DFT results

| compound | symmetry | case | measured | theory | remark | result |
|---|---|---|---|---|---|---|
| AlTh2H4 | I4/mcm | - | - | PBEsol | - | density of states within about 0.4 eV of the Fermi energy 0.300 states/eV per atom; arithmetic mean of the Voigt and Reuss shear moduli 65.56 GPa; VRH Young's modulus 162.8 GPa; C11 181.9 GPa; C12 68.46 GPa; C13 57.80 GPa |
| Cs2ZnS2 | Ibam | - | - | revPBE | - | average volume per atom 35 A^3/atom |
| Ga2B3P5 | Imm2 | - | - | LDA | doubtful: it includes the strain energy of another functional's geometry | formation enthalpy -0.3 eV atom⁻¹ |
| B2NP | P3m1 | - | - | SevenNet-0 (machine-learned potential) | doubtful: it includes the strain energy of another functional's geometry | formation enthalpy -0.2 eV atom⁻¹ |
| bct Si | I4/mmm | - | Si (Fd-3m): microindentation hardness = 1150 kgf/mm², longitudinal speed of sound = 9 km/s (293 K), transverse speed of sound = 5420 m/s (average value), Debye temperature = 640 K (bulk value); Si (phase not stated): Poisson's ratio = 0.22 (single crystal, listed for {111} silicon) | PET-OMAD-S (machine-learned potential) | - | C44 41.60 GPa; ν_VRH 0.312; empirical Vickers hardness estimate 5.372 GPa; longitudinal sound velocity v_l (polycrystalline) 7.687 km s⁻¹; v_t (polycrystal) 4.016 km s⁻¹; Debye temperature Θ_D from the average sound velocity 483.8 K |
| LiAgSn2 | P-3m1 | - | - | PBEsol | - | formation enthalpy -0.1 eV atom⁻¹ |
| GeSi2O6 | C222 | +1.6% uniaxial strain parallel to [001] | - | PBEsol | - | unit-cell parameter a 5.142 Å; cell length b 9.009 Å; c-axis length 5.786 Å; crystallographic density D_x 2.785 g/cm3; mean NN distance 1.641 Å; avg. transverse strain ε_T -0.704 % |
| PtZrS4 | - | atomically thin sheet, uniaxial strain of +1% in the sheet plane, transverse to the shortest primitive vector | - | LDA | - | electron affinity 5.5 eV |
| PbAg2PI | P3m1 | - | - | r²SCAN+rVV10 | - | average volume per atom 26 A^3/atom |
| NbMo2ReS8 | - | sheet | - | GFN1-xTB (tight binding) | - | electron band mass 0.87 m_e |
| chalcopyrite CuBS2 | - | (001) biaxial strain, ε = +2.4% | - | PBEsol | - | static dielectric constant 10 |
| ordered SnS1.4Se0.6 | P3m1 | P3m1-ordered, unlike-pair fraction 10% | - | r²SCAN+D3(BJ) | - | formation enthalpy -0.5 eV atom⁻¹ |
| AgKO | P63/mmc | - | - | LDA | doubtful: it includes the strain energy of another functional's geometry | formation enthalpy -0.7 eV atom⁻¹ |
| inverse spinel magnesium gallium oxide | Imma | - | - | HSE06@PBE | - | calculated minimum direct energy gap 4.460 eV |
| chromium disulfide | Pa-3 | - | - | PBEsol | - | crystallographic density D_x 4.330 g/cm3; mean NN distance 2.332 Å; unit-cell parameter a 5.626 Å; average distance from the Cr site to its 6 nearest neighbors 2.332 Å |
| SnGeS2Se2 | Pm | +2.4% uniaxial strain along [001] | - | LDA | doubtful: the gap is so narrow that the bands may be crossed or inverted | calculated bandgap energy 0.1 eV |
| ZnMn7O12 | R-3 | - | - | r2SCAN | - | maximum spin magnetic moment on a single atom 3.850 μ_B |
| copper dichloride | P4/mmm | - | CuCl2 (C2/m): volume = 21.92 Å³/atom (diffraction) | PBE+D3(BJ) | - | average volume per atom 25 A^3/atom |
| NaHg2 | P6/mmm | - | volume = 23.58 Å³/atom (diffraction) | CHGNet 0.3.0 (machine-learned potential) | - | average volume per atom 26 A^3/atom |
| V2YLaO8 | I-4m2 | - | - | PBE | - | formation enthalpy -3.0 eV atom⁻¹ |
| ordered InSe0.5S0.5 | P-6m2 | (0001) biaxial strain, ε = -1.6% | - | PBE+D3 | - | reciprocal of the direction-averaged inverse hole effective mass 0.221 m_e; strain energy E_s 3.795 meV per atom; average in-plane stress (tensile positive) -1.345 GPa |
| zinc silicon nitride | P-6m2 | - | - | r²SCAN+rVV10 | - | density of states within about 0.2 eV of the Fermi energy 0.391 states/eV per atom; average electron speed at the Fermi level 3.612 10⁵ m/s |
| SnPb3O4 | P4mm | - | - | rev-vdW-DF2 | - | unit-cell parameter a 3.977 Å; c-axis length 10.04 Å; crystallographic density D_x 8.409 g/cm3; mean NN distance 2.302 Å |
| rock-salt gallium monoarsenide | Fm-3m | same cell size and shape as AlAs | - | PBEsol | - | mean NN distance 2.628 Å; average distance from the Ga site to its 6 nearest neighbors 2.628 Å |